Simulation summary

[HSE] K₂TeO₄ [I4/mmm, No. 139]: average volume per atom = 14.9 Å³ per atom; vs experiment: K2TeO4 (Pnma): volume = 18.52 Å³/atom (diffraction)
[r²SCAN] CdBeSe₂ [P4̄m2, No. 115], +1% biaxial strain in the (001) plane: average volume per atom = 22.7 Å³ per atom